Simulation summary

LaTiVO6 (space group No. 2) was studied in r²SCAN, where its density equals 4.84 g/cm³, its energy above competing phases equals 49 meV/atom and its cohesive energy equals 6.62 eV/atom.
Within r²SCAN, Rh3Te8 (space group No. 148) is found to have a volume of 25.0 Å³/atom.
Within r²SCAN, TaCrC (space group No. 129) is found to have a density of 11.28 g/cm³, an energy above competing phases of 42 meV/atom, a cohesive energy of 6.77 eV/atom and a states at Fermi level of 0.33 per eV per atom.
Within r²SCAN, CaMn3O4 (space group No. 186) is found to have a density of 4.02 g/cm³ and a cohesive energy of 5.07 eV/atom.
Within r²SCAN, Ti11CrGa6 (space group No. 162) (remark: the magnetic order is undecided) is found to have a largest atomic moment of 1.74 μB, a magnetisation of 0.10 T, a size of the spin polarisation at Fermi level of 2 % and a lead of parallel spins over the best other order of -3 meV per magnetic atom.
Within r²SCAN, Zr2Fe17 (space group No. 194) is found to have a largest atomic moment of 2.88 μB, a magnetisation of 1.96 T, a size of the spin polarisation at Fermi level of 39 % and a lead of parallel spins over the best other order of 85 meV per magnetic atom.
CaPbMn2O6 (space group No. 26) was studied in r2SCAN+U, where its largest atomic moment equals 2.93 μB, its magnetisation equals 0.63 T, its size of the spin polarisation at Fermi level equals 100 % and its lead of parallel spins over the best other order equals 38 meV per magnetic atom.
Within r2SCAN+rVV10, Ca3AlSb3 (space group No. 62) is found to have a volume of 29.3 Å³/atom.
Within r²SCAN, CoSnGe (space group No. 26) is found to have a volume of 17.9 Å³/atom.
The (211) surface of TaMnCo2 (space group Fm-3m) was studied in r²SCAN, where its work function equals 4.09 eV.
Mn4AgAl3 (space group No. 123) was studied in GGA-PBEsol, where its net magnetic moment equals 0.00 μB/atom.
Ba2CuBO5 (space group P21/m) was studied in the learned potential PET-MAD, at its own relaxed structure and not DFT's, where its volume in a learned potential, at its own relaxed structure equals 15.33 Å³ per atom, its formation energy in a learned potential, at its own relaxed structures equals -2.388 eV per atom and its energy above rivals in a learned potential, at its own relaxed structures equals 46 meV per atom.
Cu8In6RhSnO16 (space group No. 1) was studied in r²SCAN, where its volume equals 13.5 Å³/atom.
OsSb2O6 (space group No. 15) was studied in r²SCAN, where its shear modulus equals 70 GPa and its Young's modulus equals 170 GPa.
Within r²SCAN, SrCa3Ni2Ir2O12 (space group No. 34) is found to have a net magnetic moment of 0.00 μB/atom.
Sr2SnWO6 (space group P-1) was studied in r²SCAN, where its net magnetic moment equals 0.00 μB/atom.
Within r²SCAN, Sr3NiO5 (space group No. 123) is found to have a centre of the filled O p states of -1.58 eV.
Within r²SCAN, Au2TiSi (space group No. 11) is found to have a volume of 16.3 Å³/atom.
Ba3BiSnO4 (space group No. 99) was studied in r²SCAN, where its density equals 6.86 g/cm³, its energy above competing phases equals 68 meV/atom, its cohesive energy equals 4.78 eV/atom and its states at Fermi level equals 0.15 per eV per atom.
Within r2SCAN+rVV10, IrAsS3 (space group No. 1) is found to have a volume of 19.8 Å³/atom.
Mo4C (space group No. 4) was studied in r²SCAN, where its formation energy equals 0.03 eV/atom.
MgMn3Te4 (space group No. 129) was studied in r2SCAN+rVV10, where its bulk modulus equals 23 GPa.
Within r2SCAN+U, vanadium dioxide (space group No. 15) is found to have a volume of 10.1 Å³/atom. Experiment gives VO2 (P21/c) a volume of 9.84 Å³/atom (diffraction).
Within r2SCAN+rVV10, BiScSnO5 (space group No. 62) is found to have a volume of 13.5 Å³/atom.